compound; space group; case; lab value; method; compression modulus [GPa]
monoclinic FeGeO3(OH); P21, No. 4; -; -; r2SCAN+U; 182
hexagonal Ta3C2; P63/mmc, No. 194; -; -; DFT-r2SCAN; 293
orthorhombic Lu2In; Pnma, No. 62; -; -; DFT-r2SCAN; 58
CuAl2-type Ta2Ni; I4/mcm; -; -; DFT-r2SCAN; 231
LiCaAg2P2; P-3m1; -; -; DFT-r2SCAN; 68
hexagonal LuAuIn; P-62m, No. 189; -; -; DFT-r2SCAN; 99
trigonal Tm3Ag7In2; P-3m1, No. 164; -; -; DFT-PBE; 80
Ho2O3; C2/m; -; Ho2O3 (Ia-3): bulk modulus = 134 GPa (293 K); DFT-PBE; 149
CsTl2VO4; Imm2; -; -; r2SCAN+rVV10; 29
SmAlO3; Pnma; no spin; SmAlO3 (orthorhombic perovskite, Pnma): bulk modulus = 198 GPa (Brillouin scattering); DFT-PBE; 179
cubic VRu3C; Pm-3m, No. 221; -; -; DFT-r2SCAN; 277
trigonal MoAlSi; P3212, No. 153; spin-unpolarized; -; DFT-r2SCAN; 190
rhombohedral Ti2Fe3Sb2; R3m, No. 160; spin-unpolarized; -; r2SCAN+rVV10; 188
monoclinic PdUO4; P21/c, No. 14; spin-unpolarized; -; DFT-r2SCAN; 110
cubic Sc4Ru7As6; Im-3m, No. 229; -; -; DFT-r2SCAN; 184
cubic ScIr3B; Pm-3m, No. 221; -; -; DFT-r2SCAN; 257
orthorhombic Cs2PbO3; Cmcm, No. 63; -; -; r2SCAN+rVV10; 46
orthorhombic Fe2Ni2ZnB4; Immm, No. 71; -; -; DFT-r2SCAN; 221
monoclinic TlAuS2; P21/c, No. 14; -; -; r2SCAN+rVV10; 31
triclinic Tl3InAs2; P-1, No. 2; -; -; r2SCAN+rVV10; 33
rhombohedral Sc2Cu2Be15; R-3m, No. 166; -; -; DFT-PBE; 116
cubic V6ReHg; Pm-3, No. 200; -; -; DFT-r2SCAN; 212
hexagonal MgGa2; P63/mmc, No. 194; -; -; DFT-r2SCAN; 61
hexagonal CoNiSi; P-62m, No. 189; -; -; DFT-PBE; 218